Calculated properties

compound, space group, measured, functional, result
Zn4InAlO7, P63/mmc, -, SevenNet-l3i5 (machine-learned potential), Hill shear modulus 49.28 GPa; Young's modulus (Voigt–Reuss–Hill average) 132.9 GPa; C11 210.7 GPa; C12 118.7 GPa; C13 102.0 GPa; C33 249.6 GPa
KLaTa₂O₆ (potassium lanthanum tantalum oxide), P4/mmm, -, SevenNet-l3i5 (machine-learned potential), Hill shear modulus 66.65 GPa; Young's modulus (Voigt–Reuss–Hill average) 178.3 GPa; C11 339.3 GPa; C12 97.25 GPa; C13 97.58 GPa; C33 386.8 GPa
Ti₃Hf₂CrN₆ (titanium hafnium chromium nitride), P6̄, -, MACE-MPA-0 (machine-learned potential), Hill shear modulus 87.50 GPa; Young's modulus (Voigt–Reuss–Hill average) 230.8 GPa; C11 333.0 GPa; C12 200.5 GPa; C13 93.38 GPa; C33 472.1 GPa
Li₂PbTa₂O₇ (lithium lead tantalum oxide), I4/mmm, -, SevenNet-0 (machine-learned potential), Hill shear modulus 68.36 GPa; Young's modulus (Voigt–Reuss–Hill average) 169.6 GPa; C11 310.1 GPa; C12 95.86 GPa; C13 67.30 GPa; C33 91.12 GPa
Ru₂Au₂CdGe (ruthenium gold cadmium germanide), P6̄m2, -, MACE-MPA-0 (machine-learned potential), Hill shear modulus 32.47 GPa; Young's modulus (Voigt–Reuss–Hill average) 91.07 GPa; C11 221.4 GPa; C12 147.7 GPa; C13 97.61 GPa; C33 274.9 GPa
zinc-blende gallium mononitride, -, "C11 285 GPa (4.7 K, picosecond acoustics); GaN (F-43m): Young's modulus 293 GPa (film, Berkovich nanoindentation), C12 149 GPa (film, 515 nm, 295 K, surface Brillouin scattering), C44 157.7 GPa (film, 515 nm, 295 K, surface Brillouin scattering); GaN (hexagonal, P63mc): shear modulus 121 GPa (Voigt average of measured single-crystal stiffnesses)", LAK, Hill shear modulus 88.87 GPa; Young's modulus (Voigt–Reuss–Hill average) 227.2 GPa; C11 229.2 GPa; C12 141.6 GPa; C44 142.2 GPa
Ta2NbMoP4, P3m1, -, PET-OMat-S (machine-learned potential), Hill shear modulus 124.2 GPa; Young's modulus (Voigt–Reuss–Hill average) 307.5 GPa; C11 284.6 GPa; C12 114.8 GPa; C13 139.0 GPa; C33 448.2 GPa
ordered Ge₀.₇Si₀.₃, R3m, -, GFN1-xTB (tight binding), Hill shear modulus 37.19 GPa; Young's modulus (Voigt–Reuss–Hill average) 95.43 GPa; C11 127.9 GPa; C12 49.06 GPa; C13 43.24 GPa